compound & symmetry & system & method & remark & result & experiment \\
\hline
ordered W₁.₅Mo₁.₅Al & R32 & (21-31) surface plane & r²SCAN & - & surface energy 3.14 J m-2 & - \\
CsRbSiTe₃ & P2₁/c & - & r2SCAN+rVV10 & - & ρ 4.11 g cm⁻³; energy above the convex hull of competing phases 29 meV/atom; atomisation energy per atom 3.12 eV/atom & - \\
wurtzite BeTe & P63mc & (10-10) surface & HSE06, as a correction to r2SCAN & - & HSE06 ionisation potential (IP) for the lowest-energy facet 5.56 eV; HSE06 electron affinity 2.65 eV & - \\
PdRuSbTe₃ & P2₁ & - & r2SCAN+rVV10 & - & ρ 8.27 g cm⁻³; energy above the convex hull of competing phases 60 meV/atom; atomisation energy per atom 3.91 eV/atom; electronic DOS g(E_F) 0.32 per eV per atom & - \\
LuPaO4 & P42/mmc & - & HSE06 & - & E_form -3.84 eV/atom & - \\
BaAl₂C₂ & P-3m1 & - & r²SCAN & - & shear modulus of elasticity 90 GPa; E 213 GPa & - \\
Al₂Ge₂O₇ & C2/c & - & HSE06 & - & theoretical band-gap energy 5.62 eV & - \\
Cd₃BeO₄ & Pmn2₁ & - & r²SCAN & - & atomic volume 13.2 Å^3/atom & - \\
K₁₆Mg₁₅AlTe₁₆SCl₁₅ & P1 & - & r2SCAN+rVV10 & - & E_form -1.61 eV/atom & - \\
Mn₃V₂O₁₀ & C2/m & - & r2SCAN+rVV10 & - & shear modulus of elasticity 18 GPa; E 47 GPa & - \\
ScFeRh₂ & Fm-3m & (111) surface plane & r²SCAN & - & vacuum work function 3.12 eV & - \\
Zn2Ga2O5 & Cmcm & - & r²SCAN & - & shear modulus of elasticity 32 GPa; E 83 GPa & - \\
Cu2PtSiSe4 & I-42m & - & HSE06 & - & theoretical band-gap energy 0.00 eV & - \\
Ra₂PO₂N₂H & P2₁2₁2₁ & - & HSE06 & - & theoretical band-gap energy 4.42 eV & - \\
CsPt₂Sb & Pmmn & - & r2SCAN+rVV10 & - & ρ 9.20 g cm⁻³; energy above the convex hull of competing phases 26 meV/atom; atomisation energy per atom 4.33 eV/atom; electronic DOS g(E_F) 0.31 per eV per atom & - \\
Ta₉Sn₂C₆ & Cm & without spin polarization & r²SCAN & - & E_form -0.48 eV/atom & - \\
LiAl₅Te₈ & P-42m & - & r²SCAN & - & atomic volume 31.8 Å^3/atom & - \\
Ba₄Sb₂O & P4/nmm & - & r²SCAN & - & atomic volume 38.6 Å^3/atom & Ba4Sb2O (I4/mmm): volume = 33.55 Å³/atom (diffraction) \\
Co₃Ni₄Ga₅ & P-3m1 & - & r²SCAN & - & maximum local magnetic moment 2.10 Bohr magnetons; magnetization 0.43 T; absolute value of the spin polarization at E_F 23 %; ferromagnetic stabilization energy relative to the lowest competing magnetic order 6 meV per magnetic atom & - \\
Pb(SO4)F2 & P21/c & - & HSE06 & - & theoretical band-gap energy 2.89 eV & - \\
Mg₂Zr₃Zn₂ & I4/mmm & - & r²SCAN & - & K_0 78 GPa & - \\
Hg2ScIn3Sn2S12 & Imm2 & interstitial Ag & r2SCAN+rVV10 & may include the filling of a band & single-atom silver binding energy in the host 0.10 eV & - \\
MgTa₂O₆ & Pbcn & - & r²SCAN & - & K_0 155 GPa & MgTa2O6 (P42/mnm): bulk modulus = 205.8 GPa (powder, high-pressure synchrotron X-ray diffraction) \\
Ag₃NbS₄ & P-43m & - & HSE06 & - & theoretical band-gap energy 2.56 eV & - \\